First-principles data

Task: estimate the AFQMC result for tetragonal SrB₂C₂ [No. 140].
Answer: cohesive energy 6.094 eV/atom

Q: What does RS-DDH give for orthorhombic ZrPbO₄ [No. 65]?
A: The calculated band gap is 2.49 eV.

Task: estimate the BLYP result for cubic ScRhZn₄ [No. 216] (uniaxially strained by +1.2% along [001]).
Answer: volume 15.3 Å³ per atom

Task: estimate the LDA result for rhombohedral GeSi₆C [No. 160].
Answer: density of states within about 0.2 eV of the Fermi level 0.056 states/eV per atom

Task: estimate the HSE06 result for tetragonal CdSb₂ [No. 98].
Answer: volume 32.0 Å³ per atom

Task: estimate the r2SCAN result for rhombohedral KRb₃SeTe [No. 160].
Answer: mean electronic relative permittivity 3.164, long-wavelength refractive index (mean over directions) 1.779 and birefringence (extraordinary less ordinary index) -0.001

Task: estimate the r2SCAN result for tetragonal LaAuZnGa₂ [No. 119] (at the lattice parameters of LaCuZnGa₂).
Answer: mean distance to the nearest neighbour 2.635 Å and mean distance from the Au site to its 4 nearest neighbours 2.541 Å

Q: What does r2SCAN50 give for tetragonal Ba₃Sc₂Cu₂O₅S₂ [No. 139]?
A: The calculated band gap is 5.89 eV.
In experiments on it, the band gap is 3.24 eV (powder, diffuse reflectance).

Task: estimate the r2SCAN result for BaTiAs2O8 [P-3m1].
Answer: volume 15.3 Å³ per atom

Q: What does TASK give for rhombohedral InAl₂CNO [No. 166]?
A: The calculated smallest direct gap is 0.376 eV.

Q: What does optB88-vdW give for rhombohedral BeCdZn₂S₄ [No. 160] (remark: doubtful: it includes the strain energy of another functional's geometry)?
A: The formation energy is -0.91 eV per atom.

Task: estimate the r2SCAN result for cubic YScAg₂ [No. 225].
Answer: volume 21.9 Å³ per atom

Q: What does PET-OMat-S (machine-learned potential) give for monoclinic MgCd₂Se₂Te [No. 8]?
A: The formation energy is -0.75 eV per atom.

Q: What does LDA give for hexagonal Ru₂Ir [No. 187] (remark: doubtful: it includes the strain energy of another functional's geometry)?
A: The formation energy is -0.03 eV per atom.

Task: estimate the r2SCAN+D3(BJ) result for monoclinic ordered Bi₂Te₀.₇₅S₂.₂₅ [No. 6].
Answer: volume 27.6 Å³ per atom

Task: estimate the TPSSh result for alpha-GeTe [No. 160].
Answer: calculated smallest direct gap 1.131 eV

Q: What does PBE0 give for cubic MnZrF₆ [No. 225] (ε_biax = -0.5% in the (001) plane)?
A: The calculated band gap is 6.42 eV.

Q: What does r2SCAN give for Cs4AuCuAs2 [C2/m] (-0.75% uniaxial strain along [100])?
A: The static dielectric constant is 12.3.

Task: estimate the r2SCAN result for orthorhombic BaPdSiGe₂ [No. 42].
Answer: lattice constant a 6.420 Å, lattice constant b 6.436 Å, lattice constant c 10.21 Å, density 6.571 g/cm³, mean distance to the nearest neighbour 2.709 Å and mean distance from Ba to its 18 nearest neighbours 3.481 Å

Task: estimate the r2SCAN result for tetragonal CuInGeS₄ [No. 82].
Answer: volume 22.4 Å³ per atom

Task: estimate the r2SCAN result for tetragonal Y₂ScRh₃ [No. 123].
Answer: formation energy -0.93 eV per atom

Task: estimate the mTASK result for AuCrSe2 [R3m].
Answer: largest spin moment on one atom 3.561 μB

Task: estimate the PET-OMAD-S (machine-learned potential) result for cubic Ba₂MgSeO₆ [No. 225].
Answer: longitudinal speed of sound in a polycrystal 6.082 km/s, transverse speed of sound in a polycrystal 3.547 km/s and elastic Debye temperature 504.6 K

Q: What does PBEsol give for CdSiN2 [I-42d] (+2.4% biaxial strain in the (001) plane)?
A: The calculated smallest direct gap is 2.210 eV.

Q: What does HSE06 give for trigonal InGeCrF₆ [No. 143] (uniaxially strained by -1.5% along [112̄0])?
A: The calculated band gap is 3.50 eV.

Task: estimate the PBEsol result for tetragonal GaAl₂P₂As [No. 119].
Answer: volume 21.1 Å³ per atom

Q: What does r2SCAN give for C49 ZrSi₂?
A: The lattice constant a is 3.688 Å, the lattice constant b is 14.86 Å, the lattice constant c is 3.666 Å, the density is 4.870 g/cm³ and the mean distance to the nearest neighbour is 2.571 Å.
In the lab, ZrSi2 (Cmcm) shows a = 3.698, b = 14.761, c = 3.665 Å (X-ray powder diffraction, on the paper's own axes) and a density of 4.9 g/cm³ (C49, x-ray).

Task: estimate the AM05 result for tetragonal Rb₃K₂AgO₂Te [No. 115].
Answer: volume 32.7 Å³ per atom

Task: estimate the HSE06+BSE result for RbCdLaF6 [P312] (remark: doubtful).
Answer: binding energy of the lowest direct exciton 1.946 eV, energy of the lowest bright exciton 5.206 eV and refractive index at 589 nm with excitons 1.498

Task: estimate the PET-OMat-S (machine-learned potential) result for monoclinic LaAlTe₂ [No. 6] (-3.6% uniaxial deformation along [001], cell otherwise fixed) (remark: without LO-TO splitting).
Answer: highest zone-center phonon frequency 286 cm⁻¹

Task: estimate the r2SCAN result for tetragonal RbNa₂H₂F [No. 139].
Answer: volume 18.1 Å³ per atom

Task: estimate the LDA result for triclinic Ta₂W₂Ru [No. 2].
Answer: density of states within about 0.4 eV of the Fermi level 0.731 states/eV per atom